Simulation summary

Ta3S2 in I4/mmm by vdW-DF2 => formation energy -0.62 eV atom⁻¹
MoP4 in C2/c by TM => formation energy -0.35 eV atom⁻¹
Ba2Zn2SiSn in P-6m2 by r2SCAN+SOC => density of electronic states g(E) within roughly 0.2 eV on either side of the Fermi level 0.240 states/eV per atom
ordered KSe0.5S0.5 in P63mc, (0001) in-plane biaxial strain of +3% by DFT (PBEsol) (remark: doubtful) => static dielectric constant 8.1
ordered Ti0.5Zr0.5Zn in Fm-3m by DFT (PBEsol) (remark: doubtful: two programs disagree under PBEsol) => resistivity ρ at 300 K 33.9 μΩ-cm
NbMn4Al in F-43m by DFT-LDA (remark: doubtful) => formation energy -0.24 eV atom⁻¹
Hf2ZrTiN4 in P4mm by r2SCAN meta-GGA => density of electronic states g(E) within roughly 0.2 eV on either side of the Fermi level 0.342 states/eV per atom
HfNb2Si6 in C222 by DFT (PBEsol) => formation energy -0.65 eV atom⁻¹
CuAlBr4 in I-4 by HSE06 hybrid DFT => computed band-gap energy 4.14 eV; vs measured: CuAlBr4 (P-42c): optical gap = 4.39 eV (powder, diffuse reflectance onset)
AlPd3 in R-3m by DFT (PBEsol) => volume per atom 14.3 Å3/atom
Bi3SbO2Se4 in Cm by r2SCAN+D3(BJ)-ATM (remark: doubtful: it includes the strain energy of another functional's geometry) => formation energy -0.67 eV atom⁻¹
SrRuTeO6 in P312, at 20 GPa by r2SCAN+D3(BJ) => magnetization M 0.22 Bohr magnetons per atom
Au5Cu in P-62m, constrained to the Au5Ag lattice by DFT (PBEsol) => density of electronic states g(E) within roughly 0.2 eV on either side of the Fermi level 0.310 states/eV per atom, free-carrier plasma energy averaged over all directions 7.990 eV, intraband plasma energy for polarisation parallel to the basal plane 8.009 eV, ħω_p,c 7.952 eV, ρ_0λ averaged over transport directions 8.979 10⁻¹⁶ Ω m², product of resistivity and electron mean free path in the ab plane 8.807 10⁻¹⁶ Ω m²
TiNiAg in I4mm by DFT (PBEsol) => C13 116.2 GPa, C33 217.2 GPa, C44 79.13 GPa, ν_H 0.335
In3AlAs2Sb2 in P3m1 by DFT (PBEsol) => C44 18.91 GPa, ν_H 0.305, Vickers hardness (empirical model) 3.394 GPa, longitudinal sound speed in the polycrystalline material 3.884 km s⁻¹, transverse elastic wave velocity in the polycrystal 2.057 km s⁻¹, Debye temperature (elastic) 220.6 K
AlIn3N2PAs in P1, -2% uniaxial strain along [001] by r2SCAN+D3(BJ)-ATM => volume per atom 18.6 Å3/atom
L12 TiPd3 by DFT-LDA => lowest zone-centre optic mode frequency (negative when imaginary) 147.0 cm^-1
CaLaPdAu in Amm2, constrained to the CaLaPdCu lattice by HSE06 hybrid DFT => density of electronic states g(E) within roughly 0.2 eV on either side of the Fermi level 0.509 states/eV per atom, mean Fermi speed 4.921 10⁵ m/s
Cu2Au7 in P-31m by HSE06 hybrid DFT => formation energy -0.03 eV atom⁻¹
InSn3 in I4/mmm by DFT (PBEsol) => resistivity ρ at 300 K 16.0 μΩ-cm
InAlPSb in Pmm2 by GW (G₀W₀@r2SCAN) => computed band-gap energy 1.02 eV
NbWRu6Si4 in I4/mmm, at 6 GPa by rev-vdW-DF2 => computed band-gap energy 0.00 eV
In2Al5P4As3 in R3m by HSE06 hybrid DFT => computed smallest direct gap 1.925 eV, hole eff. mass (directional harmonic avg.) 0.312 m_0
InGa2AlSb3As in P1 by HISS => volume per atom 28.3 Å3/atom